Formula & Symmetry & System & Method & Volume per atom [Å^3/atom] & experimental value \\
\hline
monoclinic Ag$_{2}$GeSeTe & P2$_{1}$/m & - & SevenNet-0 (machine-learned potential) & 24.3 & - \\
tetragonal VMoN & P4/nmm & - & r2SCAN+SOC & 11.0 & - \\
orthorhombic SrCaMn$_{4}$Ge$_{4}$ & Cmmm & - & DFT-r2SCAN & 20.2 & - \\
hexagonal YPd$_{2}$Cd & P6$_{3}$/mmc & pressurized to 9 GPa & DFT-r2SCAN & 18.6 & - \\
Cs3Li3P2 & R-3m & - & PET-OMat-S (machine-learned potential) & 32.7 & - \\
VNi2 & Cmcm & - & DFT-PBEsol & 11.1 & VNi2 (Immm): volume 11.57 Å³/atom (diffraction) \\
rhombohedral Cr$_{3}$MoRu$_{2}$ & R$\bar{3}$m & - & DFT-PBEsol & 12.7 & - \\
tetragonal Pb$_{6}$ZnSe$_{7}$ & I4/mmm & - & SevenNet-0 (machine-learned potential) & 29.1 & - \\
tetragonal PtCd & P4/mmm & - & DFT (LDA) & 16.1 & - \\
trigonal CrHfAs$_{2}$ & P$\bar{3}$m1 & under biaxial strain of +1% in the (0001) plane & DFT-r2SCAN & 18.7 & - \\
tetragonal Ta$_{2}$TiMo$_{3}$ & P4/mmm & - & DFT-PBEsol & 16.0 & - \\
AgCuGa2 & I-4m2 & - & PET-OMat-S (machine-learned potential) & 15.8 & - \\
PdSn2 & Fm-3m & - & DFT-PBEsol & 22.3 & PdSn2 (I41/acd): volume 21.37 Å³/atom (diffraction) \\
Bi4SSeTe4 & Pm & - & BEEF-vdW & 34.9 & - \\
wurtzite BeS & P63mc & at 4.5 GPa & DFT-PBEsol & 13.6 & - \\
trigonal MoAlN$_{2}$ & P3m1 & - & DFT-r2SCAN & 11.1 & - \\
rhombohedral ordered Sn$_{0.5}$Ge$_{2.5}$Pb$_{2}$ & R3m & - & DFT-r2SCAN & 31.3 & - \\
orthorhombic InGa$_{3}$As$_{2}$P$_{2}$ & Amm2 & - & PET-MAD-S 1.6 (machine-learned potential) & 22.9 & - \\
orthorhombic TiMo$_{3}$B$_{4}$ & Pmm2 & - & PET-OMAD-S (machine-learned potential) & 10.1 & - \\
rhombohedral Mg$_{4}$HgSTe$_{4}$ & R3m & - & DFT-PBEsol & 31.3 & - \\
tetragonal CsNaCdSnS$_{4}$ & I$\bar{4}$ & - & DFT (LDA) & 26.8 & - \\
MgCrO4 & Cmcm & - & SCAN & 11.9 & volume 11.78 Å³/atom (diffraction) \\
A15 Nb3Si & Pm-3n & - & OFR2 & 16.3 & Nb3Si (Pm-3m): volume 18.79 Å³/atom (diffraction) \\
Mg3HgTe4 & P-43m & at 4 GPa & B1WC & 30.6 & - \\